Computed values

compound  space group  case  functional  volume [Å³/atom]  measured
orthorhombic K2Te2Zn  Ibam  -  vdW-DF2  38.6  -
monoclinic Ga3InP4  Pm  at 3 GPa  GFN1-xTB (tight binding)  22.3  -
W3MoGeSi7  P4mm  -  DFT-r2SCAN  13.6  -
monoclinic Br6I3LiNa2  C2/m  -  DFT-HSE06  36.0  -
orthorhombic HfS2  Pbca  -  DFT-r2SCAN  19.6  -
orthorhombic CSi5  Imm2  -  DFT-HSE06  16.3  -
tetragonal CoNiZn2  P4/mmm  -  DFT-PBEsol  11.5  -
Mg2Cd3S2Te3  Imm2  -  DFT-PBEsol  29.4  -
monoclinic FeRbSe2  C2/c  -  DFT-r2SCAN  30.3  -
hexagonal Au2CaGa3  P6/mmm  -  r2SCAN+SOC  19.0  -
hexagonal GaNi2Sb  P-6m2  -  TM  15.2  -
tetragonal NiPt2Sc  P4/mmm  -  optPBE-vdW  15.2  -
rhombohedral Cu3GaTi2  R-3m  -  PET-OMat-S (machine-learned potential)  14.1  -
rhombohedral BeHgMg2Se4  R3m  -  DFT-PBEsol  24.3  -
trigonal Br6MgRbSb  P312  -  DFT-r2SCAN  37.2  -
orthorhombic Ba2PtZn  Amm2  -  DFT-HSE06  34.7  -
ZnCd2O3  Cc  -  MACE-MPA-0+D3(BJ) (machine-learned potential)  14.9  -
hexagonal AlGaTe2  P-6m2  -  rVV10  32.0  -
rhombohedral AuCTaTi  R3m  -  PET-MAD-S 1.6 (machine-learned potential)  14.3  -
orthorhombic BiO4Sb  Cmc2_1  -  MACE-MPA-0+D3(BJ) (machine-learned potential)  13.4  BiO4Sb (C2/c): volume 12.86 Å³/atom (293 K, diffraction)
cubic Ru2ScZr  Fm-3m  -  SevenNet-l3i5 (machine-learned potential)  17.1  -
hexagonal Al3Ge2PdSr3  P-62m  -  DFT-PBEsol  22.4  -
tetragonal CdCuMgSe4Zn  I-4  at 2 GPa  DFT-r2SCAN  23.6  -
Y2NBi  P4/nmm  -1% biaxial strain in the (110) plane  HSE12+SOC  22.8  -
orthorhombic CaFH3K2  Immm  -1% biaxial strain in the (001) plane  DFT (LDA)  17.2  -
triclinic Ag2AlInS2Se2  P1  -  DFT-PBEsol  23.8  -
Pb3BeN2O  P4/mmm  -  DFT-PBEsol  16.6  -
tetragonal BaCu2Mg2  I4/mmm  -  DFT-r2SCAN  23.6  -
Mg3CdO4  Cmmm  at 10 GPa  BEEF-vdW  10.2  -
MgSnS3  Pnma  -  DFT-PBEsol  20.3  -
rhombohedral As3In4Sb  R3m  -1% biaxial strain in the (0001) plane  PET-OMAD-S (machine-learned potential)  29.4  -
tetragonal Cu3Ti5  P-4m2  -  PET-OMat-S (machine-learned potential)  14.9  -